DFT results

CuGeSe2Br [#11] by r²SCAN+D4 -> computed band gap Eg 0.00 eV
LuRh3C [#221] by r2SCAN meta-GGA -> average volume per atom 14.0 Å³ per atom
ScTeBr [#59] by vdW-DF3-opt2 -> average volume per atom 29.8 Å³ per atom
CdSb7As [P3m1] by r²SCAN+rVV10 -> total magnetic moment per atom 0.00 Bohr magnetons per atom
Zr4OsCu [I422] by r2SCAN meta-GGA -> heat of formation -0.23 eV atom⁻¹
La2Y2OsBr4 [C2/c], temperature: 300 by r2SCAN meta-GGA -> four-phonon contribution to the total scattering rate of heat-carrying phonons at 300 K (BTE, r2SCAN) 8 %, mean free path above which phonons carry half of the heat at 300 K (Boltzmann transport, r²SCAN) 13.4 nm
ScTaC2 [#166] by r2SCAN meta-GGA -> r2SCAN resistivity of a square wire of width 8 nm at 300 K 50.3 micro-ohm cm
Li2In3 [#139] by r2SCAN meta-GGA -> total magnetic moment per atom 0.00 Bohr magnetons per atom
Cr2(CN2)3 [#167] by r2SCAN meta-GGA -> crystallographic density Dx 3.05 g cm⁻³, energy relative to the most stable decomposition products 51 meV atom⁻¹, atomization energy per atom 5.59 eV atom⁻¹
MgPd2Al [Fm-3m] by DFT (PBEsol) -> electron-phonon resistivity at 300 K 5.6 micro-ohm cm
CaPtSb [Pnma] by r2SCAN meta-GGA -> mean imaginary relative permittivity ε″ due to interband transitions in the 800–2500 nm range 18.4, average 700–1350 nm optical absorption per particle volume for a small spherical nanoparticle in water 9.5 μm² per μm³, average 400–700 nm optical absorption per particle volume for a small spherical nanoparticle in water 15.2 μm² per μm³
matlockite-type YOCl by HSE06 hybrid DFT -> static dielectric constant κ 17.9
Li2CN2 [#139] by r2SCAN meta-GGA (remark: without LO-TO splitting) -> top zone-centre optical mode 2057 cm-1; vs observed: highest zone-centre phonon 2035 cm⁻¹ (powder, diffuse-reflectance FTIR)
PbHf(BO3)2 [#148] by r2SCAN meta-GGA -> crystallographic density Dx 6.80 g cm⁻³, energy relative to the most stable decomposition products -4 meV atom⁻¹, atomization energy per atom 6.59 eV atom⁻¹
AgNbO3 [R-3c] by r2SCAN meta-GGA -> computed minimum vertical gap between the valence and conduction bands 1.68 eV; vs observed: AgNbO3 (Pbcm): optical gap 2.8 eV (roughly, at an unstated temperature, by optical absorption, on a polycrystal)
LiPd2PtH2 [#25] by r2SCAN meta-GGA -> crystallographic density Dx 11.07 g cm⁻³, energy relative to the most stable decomposition products 45 meV atom⁻¹, atomization energy per atom 3.62 eV atom⁻¹, total density of states (TDOS) at EF 0.26 per eV per atom